Computed values

cubic zinc(II) sulfate [F-43m] / DFT-PBEsol / average volume per atom: 20 A^3/atom [expt.: ZnSO4 (Pnma): volume = 11.48 Å³/atom (diffraction)]
monoclinic Si2TeO3 [C2] / MACE-MPA-0 (machine-learned potential) / lowest optical phonon frequency at Γ (imaginary shown as negative): 56.97 1/cm
tetragonal HfZr3O8 [P-4m2], +3% isotropic strain within the (001) plane / HSE06@PBE / calculated minimum direct band gap: 5.638 eV
monoclinic Cd7HgS8 [Cm], +2% isotropic strain within the (010) plane / DFT (LDA) / calculated energy band gap: 0.7 eV
Ge2SSe, atomically thin sheet / DFT-PBEsol / electron affinity χ: 3.4 eV
TaTiSi2 [Cmmm] / DFT-PBEsol / N(E) within ~0.2 eV of E_F: 0.521 states/eV per atom / average Fermi velocity: 4.495 10⁵ m/s
HfTe2 [P-3m1] / r2SCAN+rVV10 / average volume per atom: 31 A^3/atom
orthorhombic lead zirconate titanate 50/50 [Pmm2] / SevenNet-0 (machine-learned potential) / lowest optical phonon frequency at Γ (imaginary shown as negative): -145.9 1/cm
cubic TaMnNiAl [F-43m] / DFT-PBEsol / formation energy per atom: -0.3 eV per atom
MoTe4Br, atomically thin sheet / DFT-PBEsol (remark: without LO-TO splitting) / highest Γ-point phonon frequency: 287 1/cm
hexagonal Mn5Si3 [P6_3/mcm], -1% [11-20] uniaxial strain / DFT-PBEsol / N(E) within ~0.4 eV of E_F: 1.172 states/eV per atom / strain energy: 1.522 meV/atom / uniaxial stress (tension positive): -4.011 GPa
AlBO3 [R-3c], on the lattice of CrBO3 / DFT-r2SCAN (remark: without LO-TO splitting) / highest Γ-point phonon frequency: 1177 1/cm
calcite-type nitrate of soda / PET-MAD-S 1.6 (machine-learned potential) / average volume per atom: 12 A^3/atom [expt.: volume = 12.48 Å³/atom (293 K, diffraction)]
monoclinic BiPTa2O4Se4 [Cm] / DFT-PBEsol / formation energy per atom: -1.3 eV per atom
WNi [P4/mmm], -2.4% biaxial strain in the (001) plane / DFT-PBEsol / ε_zz (z normal to the (001) plane): 3.251 %
IrCo [R-3m] / PW91 (remark: not the ground state) / magnetic moment: 0.8 μB/atom
rhombohedral Li2PtOsO6 [R-3], -3% biaxial strain parallel to (0001), zero out-of-plane strain / revTPSS / calculated energy band gap: 0.0 eV
cubic TiNiGe [F-43m], lattice fixed to that of TiNiSn / DFT-PBE / calculated minimum direct band gap: 1.206 eV
tin(II) oxide, atomically thin sheet, uniaxial Δa/a_0 = +4%, with a the shortest lattice vector / DFT-PBEsol / electron affinity χ: 2.6 eV
orthorhombic HfSnO4 [Cmmm], +1.6% isotropic strain within the (100) plane / DFT-PBE / lowest optical phonon frequency at Γ (imaginary shown as negative): 115.9 1/cm / ε_∞ (isotropic average): 4.622
hexagonal Ga3PAs2 [P6_3mc] / DFT-PBEsol / unit-cell parameter a: 3.937 Å / cell length c: 19.48 Å / mass density: 4.953 g/cm^3 / mean nearest-neighbor separation: 2.402 Å
trigonal Mo2SSe3 [P-3m1], -0.8% isotropic strain within the (0001) plane / PET-OMat-S+D3(BJ) (machine-learned potential) / strain energy: 1.701 meV/atom / average in-plane stress (σ_xx + σ_yy)/2 (tensile > 0): -1.810 GPa
monoclinic AlB5P6 [Cm], -0.8% [100] uniaxial strain / DFT-PBEsol / calculated energy band gap: 0.8 eV
orthorhombic NbTi3Si2Ge2 [Pmmm], +1.5% [001] uniaxial strain / DFT-PBE / maximum first-shell bond length around germanium: 2.987 Å / average strain perpendicular to the loading direction: -0.614 %
cubic silver monochloride [F-43m], +3% [110] uniaxial strain / HSE06@PBE / calculated energy band gap: 2.7 eV [expt.: unstrained AgCl (Fm-3m): band gap = 3.25 eV (indirect)]
B6O [R-3m], +0.8% uniaxial strain along [1-100] / r2SCAN+rVV10 (remark: doubtful) / hole conductivity effective mass (directional harmonic mean): 0.505 mₑ
orthorhombic Al3P2As [Imm2] / r2SCAN+D3(BJ)-ATM / lowest optical phonon frequency at Γ (imaginary shown as negative): 118.5 1/cm / ε_∞ (isotropic average): 7.601 / static refractive index n(0) averaged over directions: 2.757
ZB indium monophosphide / DFT-PBE / formation energy per atom: -0.2 eV per atom [expt.: formation enthalpy = -88.7 kJ/mol (298 K)]
γ′-tetrairon mononitride [Pm-3m] / DFT-PBEsol (remark: doubtful) / average volume per atom: 10 A^3/atom [expt.: Fe4N (P-43m): volume = 10.89 Å³/atom (diffraction)]
ringwoodite (dimagnesium silicate), uniaxial ε_[110] = -2.4%, ε_⊥ = 0 / rigid-ion Morse (force field) / strain energy: 5.871 meV/atom / uniaxial stress (tension positive): -8.335 GPa
rhombohedral ScBi2TiO6 [R3], -1.5% isotropic strain within the (0001) plane / DFT-PBE / ε_zz (z normal to the (0001) plane): 1.936 %
tetragonal Hg2SeTe [P-4m2] / DFT-PBE (remark: without LO-TO splitting) / highest Γ-point phonon frequency: 135 1/cm